Computed values

half-Heusler ZrRuTe, uniaxial strain ∥ [111]: +0.8% by LDA → V/N 20 A^3/atom
SiSn in Cm, 1.5 GPa by PET-OMat-S (machine-learned potential) → V/N 27 A^3/atom
δ-Pd2Al3 by SCAN → V/N 16 A^3/atom
rhombohedral Bi2Se3 in R-3m, +1.2% uniaxial strain along [11-20] by HSE06+D3(BJ) → V/N 27 A^3/atom; vs lab value: unstrained Bi2Se3 (R-3m): volume = 28.38 Å³/atom (diffraction)
SrAuAs in P6_3/mmc by HSE06 → V/N 25 A^3/atom
WCuAl in Fmmm by r2SCAN+rVV10 → V/N 14 A^3/atom
Ba2Sr2InGa3Al4 in I4mm by PET-OMat-S (machine-learned potential) → V/N 28 A^3/atom
half-Heusler NbIrGe in F-43m, +1.5% uniaxial strain along [111] by TM → V/N 18 A^3/atom; vs lab value: unstrained NbIrGe (Pnma): volume = 15.52 Å³/atom (diffraction)